Calculated properties

compound	symmetry	system	functional	remark	result	experimental value
ScPt5In2	I4/mmm	-	DFT (LDA)	-	electronic DOS in a window of about ±0.2 eV centered on the Fermi energy 0.284 states/eV per atom	-
La6GeSb2	Amm2	-	LDA (VWN)	-	calculated energy gap 0.0 eV	-
Y2Pd3ZnSi4	P-4m2	+1% biaxial strain in the (001) plane	PET-OMAD-S (machine-learned potential)	-	elastic strain energy 0.839 meV atom⁻¹; mean in-plane stress σ∥ (positive = tensile) 0.840 GPa	-
Ti2Nb4Mo8AlAg	C2/m	-	DFT-HSE06	-	calculated energy gap 0.0 eV	-
Ni3Fe	Pmmn	-2% biaxial strain in the (001) plane	DFT-PBEsol	-	net magnetic moment μ 1.1 μ_B/atom	unstrained Ni3Fe (Pm-3m): saturation moment per atom = 1.183 μB (magnetic induction)
Pd2AuAgSn4	P-3m1	+1.5% uniaxial strain along [0001]	OFR2	-	volume 21 Å³/atom	-
Ba6MoWO12	R-3	+2% biaxial strain in the (10-10) plane, other dimensions held	DFT-r2SCAN	doubtful	average electron effective mass 1.73 m0	-
TaNb2Si3Ge3	C2	-	SOGGA11	-	heat of formation -0.4 eV per atom	-
MgS (magnesium sulfide)	P3m1	-	MACE-MPA-0 (machine-learned potential)	-	volume 23 Å³/atom	MgS (Fm-3m): volume = 17.61 Å³/atom (diffraction)
W3MoO12	I4mm	-1% biaxial strain in the (110) plane	mBJ	doubtful: the run may have ended in a false, metastable or unconverged electronic or spin state	calculated energy gap 1.3 eV	-
LaAgF4	P4/mmm	-	PET-MAD-S 1.6 (machine-learned potential)	-	G_VRH 24.15 GPa; isotropic Young's modulus in the Voigt–Reuss–Hill (VRH) scheme 65.14 GPa; elastic tensor component C11 137.3 GPa; elastic tensor component C12 57.39 GPa; elastic tensor component C13 45.72 GPa; elastic tensor component C33 90.93 GPa	-
TaNbIr6	P-6m2	-	optB88-vdW	-	electronic DOS in a window of about ±0.2 eV centered on the Fermi energy 0.366 states/eV per atom	-
FeTi2S4	F-43m	+3% biaxial strain in the (111) plane, other dimensions held	DFT-PBEsol	doubtful	elastic strain energy 19.14 meV atom⁻¹	-
MnCo2Al2Ga2	P4mm	-	LDA (VWN)	-	net magnetic moment μ 0.2 μ_B/atom	-
Cu3GeTe4	I-42m	-	DFT-PBEsol	-	heat of formation -0.1 eV per atom	-
Ti3TaCo4Al4	Pmm2	-0.5% biaxial strain in the (001) plane	PET-OMat-S (machine-learned potential)	-	volume 14 Å³/atom	-